DFT results

With PET-OMAD-S (machine-learned potential), we obtain for Pb2CdS2Se in P-3m1 a bulk modulus of 59 GPa. Calculations on Al3PAs2 in I-4m2 with DFT (PBEsol) yield a hole mass (harmonic mean over directions) of 0.268 m_e, a shear modulus (Hill average) of 41.45 GPa, a Young's modulus (Hill average) of 105.4 GPa, an elastic constant C11 of 141.0 GPa and an elastic constant C12 of 32.36 GPa. With MACE-MPA-0 (machine-learned potential), we obtain for NbSi2C3 in P6_3mc a bulk modulus of 153 GPa. Calculations on zinc-blende CdSe in F-43m (-1.5% biaxial strain in the (111) plane) with bond-order (force field) yield a volume of 27 Å³/atom. When unstrained CdSe (P63mc) is measured, the volume is 28.05 Å³/atom (diffraction). With DFT (PBEsol), we obtain for NaLaTe2 in R3m a bulk modulus of 28 GPa. With r2SCAN meta-GGA, we obtain for Mg3Zn2STe4 in Cm a mean distance from the Mg site to its 4 nearest neighbours of 2.710 Å. With DFT (PBEsol), we obtain for Ti2PdSi2 in Immm (remark: without LO-TO splitting) a highest zone-center phonon of 508 cm-1. Calculations on SrLa in P4/nmm (on the lattice of CaLa) with HSE06 hybrid DFT yield a density of states within about 0.2 eV of the Fermi level of 0.907 states/eV per atom. Calculations on CsRb2P in Fm-3m (lattice fixed to that of CsRb2As) with PET-OMat-S (machine-learned potential) yield a lowest optical phonon at the zone centre (negative if imaginary) of 43.77 cm⁻¹. Calculations on Rb2ZrF6 in Fm-3m with r2SCAN meta-GGA yield a formation energy of -3.6 eV/atom. With DFT (PBEsol), we obtain for KSrCO3F in P-6m2 a volume of 16 Å³/atom. In the lab, it shows a volume of 16.07 Å³/atom (293 K, diffraction). With r2SCAN meta-GGA, we obtain for MgScInGa in Pmmm a resistivity at 300 K of 9 μΩ cm.